Calculated properties

Within PET-OMat-S (machine-learned potential), a Co dopant on a Cr site in CuCr2Se4 in I41/amd (sublattice concentration 1/8) is found to have a ΔE_sub of 0.7 eV. orthorhombic TlI was studied in r2SCAN+rVV10, where its length of lattice vector a equals 4.600 Å, its lattice parameter b equals 12.87 Å, its length of lattice vector c equals 5.203 Å, its density equals 7.142 g/cm3, its ⟨dNN⟩ equals 3.330 Å and its average interlayer spacing equals 6.436 Å. Experimentally, TlI (Cmcm) has a = 4.582, b = 12.92, c = 5.251 Å (diffraction, on the paper's own axes) and a density of 7.07 g/cm³ (α, rhombic, 293 K). Within DFT (PBEsol), a Hg dopant on a Ga site (site 3 of 3) in ordered Al0.5Ga0.5As in Cm (sublattice concentration 1/9) (remark: doubtful) is found to have a cell spin magnetic moment of 0.210 μ_B and a maximum atom-resolved spin moment of 0.021 μ_B. Within DFT (r2SCAN), ordered AlSe0.5S0.5(100) in Pmn21 (d_slab = 11.2 Å) is found to have an ionization potential (IP) of 5.5 eV. rock-salt RbCl in Fm-3m was studied in hybrid DFT (HSE06), where its calculated direct gap Eg,dir equals 6.269 eV. When it is measured, the band gap is 8.5 eV (NaCl structure). Within DFT (r2SCAN), LaScGe(100) in I4/mmm (d_slab = 4.3 Å) is found to have a surface energy per unit area of 1.0 J m-2. An isolated sheet of Sn3Se2S2O2 was studied in DFT (PBEsol), where its calculated band gap Eg equals 1.6 eV. Within DFT (r2SCAN), a neutral W vacancy (site 1 of 2) in MgZnW2O8 in P2 (24-atom cell) is found to have a cell spin magnetic moment of 6 μ_B and a maximum atom-resolved spin moment of 0.714 μ_B. Within PBE+D3(BJ), Ca3MgCl8 in C2/m is found to have a density of 2.263 g/cm3, a ⟨dNN⟩ of 2.611 Å, a length of lattice vector a of 11.54 Å, a lattice parameter b of 7.924 Å, a length of lattice vector c of 8.959 Å and a conventional-cell β of 130.0 deg. SnPbSi6C4Ge4 in Pm was studied in PW91, where its electronic density of states near the Fermi level (within about 0.4 eV) equals 0.284 states/eV per atom. Within DFT (PBEsol), a neutral P-on-Sb antisite defect in In3NPSb in P3m1 (24 atoms per supercell, pure elements as reference) is found to have an E_f of -0.6 eV. Hf2ZrTiO8 in P-42m was studied in DFT (PBE) (remark: doubtful: the cell and its end members may not have kept one structure), where its energy relative to the composition-weighted average of HfZrO4 and HfTiO4 in their Pban forms equals -7.183 meV/atom. Within DFT (PBEsol), MnFeNi in I4mm (remark: doubtful) is found to have a bulk modulus of 218 GPa. Ga2AlP3(100) in Imm2 (d_slab = 7.7 Å) was studied in DFT (PBE), where its ionization potential (IP) equals 5.4 eV. hcp Os was studied in DFT (PBE), where its electronic density of states near the Fermi level (within about 0.4 eV) equals 0.604 states/eV per atom. Within DFT (r2SCAN), a neutral Ti-on-Ta antisite defect (15-fold site) in Ti3Ta2Si3 in Ama2 (32-atom simulation cell) is found to have an electronic density of states near the Fermi level (within about 0.4 eV) of 0.687 states/eV per atom.